Calculated properties

Formula	Space group	System	Functional	Result	experiment
SiS2-type beryllium chloride	-	+1.2% isotropic strain within the (001) plane	PET-OMat-S+D3(BJ) (machine-learned potential)	cell volume per atom 22 Å³ per atom	unstrained BeCl2 (Ibam): volume 22.58 Å³/atom (diffraction)
ordered PdSi₀.₂₅Ge₀.₇₅	Pm, monoclinic	-	LDA	cell volume per atom 15 Å³ per atom	-
GeO₈SiZr₂	P4̄m2, tetragonal	(100) in-plane biaxial strain of +3%, no out-of-plane cell relaxation	PBEsol	effective mass of electrons 0.96 m_e	-
BiS₃Sb	-	sheet	HSE06@PBE	theoretical Eg 1.3 eV	-
Bi₂Ge₂Te₅	R3m, rhombohedral	-1% isotropic strain within the (0001) plane	rev-vdW-DF2	lattice strain perpendicular to the (0001) planes 0.862 %	-
Pb₆Se₇Sn	R3̄, rhombohedral	-	PBE	lowest zone-center optical phonon frequency (negative if imaginary) 15.67 1/cm	-
cubic barium zirconate	Pm3̄m, cubic	+2.4% uniaxial deformation along [111], cell otherwise fixed	rigid-ion Morse (force field)	energy relative to the unstrained structure 7.435 meV per atom; stress along the uniaxial loading direction (positive for tension) 6.592 GPa	-
chalcopyrite magnesium silicon nitride	-	-	PET-OMAD-S+D3(BJ) (machine-learned potential)	lowest zone-center optical phonon frequency (negative if imaginary) 293.4 1/cm	-
delafossite copper aluminum oxide	R3̄m, rhombohedral	-	GW (G0W0@PBE)	theoretical Eg 1.5 eV	-
Fe₆GaSb	P6̄m2, hexagonal	ferromagnetic configuration	r2SCAN	density of electronic states g(E) within roughly 0.2 eV on either side of the Fermi level 0.531 states/eV per atom; spin polarization near the Fermi level -38.20 %; largest on-site spin moment 2.681 μB	-
HfTiO4	P21/m	-	MACE-MPA-0 (machine-learned potential)	cell volume per atom 12 Å³ per atom	-
As₂Ga₅P₂Sb	Imm2, orthorhombic	lattice parameters set to Al₅P₂As₂Sb values	PBEsol	Voigt–Reuss–Hill shear modulus 42.46 GPa; polycrystalline Young's modulus (Hill) 104.9 GPa; Hill-averaged Poisson ratio 0.235; speed of sound (longitudinal, polycrystalline) 4.988 km s⁻¹; polycrystalline shear wave velocity 2.935 km s⁻¹	-